Calculations on SnSiO4 (space group Cmmm) (+2.4% biaxial strain in the (001) plane, other dimensions held) with rigid-ion Morse (force field) (remark: without LO-TO splitting) yield a top zone-centre optical mode of 871 cm^-1. With PBE+D3(BJ), we obtain for orthorhombic BaCl2 (space group Pnma) (remark: without LO-TO splitting) a top zone-centre optical mode of 203 cm^-1. With PET-MAD-S 1.6+D3(BJ) (machine-learned potential), we obtain for marcasite iron disulphide (space group Pnnm) (-0.8% uniaxial strain along [001]) (remark: without LO-TO splitting) a top zone-centre optical mode of 457 cm^-1. In experiments on unstrained FeS2 (Pnnm), the highest zone-centre phonon is 455 cm⁻¹ (Raman scattering). Calculations on ZrNbSi2 (space group Pmmm) with PET-OMAD-S (machine-learned potential) (remark: without LO-TO splitting) yield a top zone-centre optical mode of 398 cm^-1. With GFN1-xTB (tight binding), we obtain for In3BP4 (space group P-43m) (remark: without LO-TO splitting) a top zone-centre optical mode of 484 cm^-1. With EAM (force field), we obtain for CoFe2Ni (space group Pmm2) (remark: without LO-TO splitting) a top zone-centre optical mode of 300 cm^-1. With PBE, we obtain for ZrPtGe (space group F-43m) (remark: without LO-TO splitting) a top zone-centre optical mode of 206 cm^-1. With EAM (force field), we obtain for dhcp elemental silver (+1.5% uniaxial strain along [1-100], other dimensions held) (remark: without LO-TO splitting) a top zone-centre optical mode of 161 cm^-1. With PET-OMat-S (machine-learned potential), we obtain for Li2TaSbO6 (space group R3) (remark: without LO-TO splitting) a top zone-centre optical mode of 831 cm^-1. Calculations on Ru2IrNiAl4 (space group R-3m) with PET-OMat-S (machine-learned potential) (remark: without LO-TO splitting) yield a top zone-centre optical mode of 355 cm^-1. With MACE-MPA-0 (machine-learned potential), we obtain for scandium orthoniobate (ScNbO4) (space group P-4m2) (at 16 GPa) (remark: without LO-TO splitting) a top zone-centre optical mode of 687 cm^-1. Calculations on silver aluminium telluride (AgAlTe2) (space group P3m1) with SevenNet-0 (machine-learned potential) (remark: without LO-TO splitting) yield a top zone-centre optical mode of 304 cm^-1. With MACE-MPA-0 (machine-learned potential), we obtain for PbMg3Se2Te2 (space group Cm) (remark: without LO-TO splitting) a top zone-centre optical mode of 260 cm^-1. Calculations on Sn2STe (space group P4/mmm) (at 1 GPa) with PBEsol (remark: without LO-TO splitting) yield a top zone-centre optical mode of 121 cm^-1. Calculations on L10 NiFe (space group P4/mmm) with CHGNet 0.3.0 (machine-learned potential) (remark: without LO-TO splitting) yield a top zone-centre optical mode of 155 cm^-1. With PBEsol, we obtain for Ni3Sb (space group Pm-3m) (remark: without LO-TO splitting) a top zone-centre optical mode of 253 cm^-1.